DFT results

PBEsol run on Zr2MoN3 (I4/mmm) finished: energy of formation = -1.42 eV per atom
PBE run on hexagonal ErPrCo12P7 (P-6, hexagonal) finished: energy of formation = -0.78 eV per atom
PET-OMat-S (machine-learned potential) run on cubic K2LiSbI6 (Fm-3m, cubic) finished: energy of formation = -1.04 eV per atom
MACE-MPA-0 (machine-learned potential) run on Ba2LaNa3O6 (P4/mmm) finished: energy of formation = -1.97 eV per atom
PBEsol run on hexagonal Ti3Co3Ge2Si (P-6, hexagonal) finished: energy of formation = -0.73 eV per atom
PET-MAD-S 1.6 (machine-learned potential) run on Sc2InN3 (P4/mmm) finished: energy of formation = -1.44 eV per atom
r2SCAN run on hexagonal Sc2AlAs3 (P-6m2, hexagonal) (remark: doubtful: it includes the strain energy of another functional's geometry) finished: energy of formation = -1.01 eV per atom
vdW-DF-C09 run on orthorhombic La2Ag3Pd3Al4 (Amm2, orthorhombic) finished: energy of formation = -0.59 eV per atom
PBEsol run on monoclinic InGaO3 (Cm, monoclinic) finished: energy of formation = -1.72 eV per atom
PBEsol run on monoclinic W3GeSi5 (Cm, monoclinic) finished: energy of formation = -0.36 eV per atom
PW91 run on trigonal In2NSb (P3m1, trigonal) finished: energy of formation = 0.23 eV per atom
PET-OMat-S (machine-learned potential) run on tetragonal PtCuTe2 (P4/mmm, tetragonal) finished: energy of formation = -0.08 eV per atom
SevenNet-l3i5 (machine-learned potential) run on hexagonal MoTaSe4 (P-6m2, hexagonal) (remark: doubtful: it includes the strain energy of another functional's geometry) finished: energy of formation = -0.71 eV per atom
PBE run on monoclinic La4PdCuO8 (C2/m, monoclinic) finished: energy of formation = -2.44 eV per atom
LDA run on SnC (P-6m2) (remark: doubtful: it includes the strain energy of another functional's geometry) finished: energy of formation = 1.59 eV per atom
r2SCAN run on orthorhombic Mg2Hg2SeTe3 (Fmm2, orthorhombic) finished: energy of formation = -0.67 eV per atom
PBEsol+D3(BJ) run on tetragonal Ga2AlAs2Sb (I-4m2, tetragonal) finished: energy of formation = -0.21 eV per atom
PW91 run on orthorhombic BaSrRu2O6 (Amm2, orthorhombic) (remark: doubtful: it includes the strain energy of another functional's geometry) finished: energy of formation = -1.73 eV per atom
PBE run on CaAg2GeO4 (I-42m) (remark: doubtful: it includes the strain energy of another functional's geometry) finished: energy of formation = -1.35 eV per atom
LDA+SOC run on PtCu3 (Pm-3m) finished: energy of formation = -0.12 eV per atom [lab value: formation enthalpy = -43.19 kJ/mol, or -0.1119 eV/atom (powder, direct synthesis calorimetry)]
PBEsol run on tetragonal MgCu2SiTe4 (I-4, tetragonal) finished: energy of formation = -0.22 eV per atom
MACE-MPA-0 (machine-learned potential) run on trigonal TiSiO4 (P321, trigonal) finished: energy of formation = -3.05 eV per atom
PBE run on Ag5CuSn6 (P-3m1) finished: energy of formation = 0.02 eV per atom
PET-OMat-S (machine-learned potential) run on hexagonal AlCu (P-6m2, hexagonal) finished: energy of formation = -0.15 eV per atom [lab value: AlCu (η2, C2/m): formation enthalpy = -39.9 kJ/mol]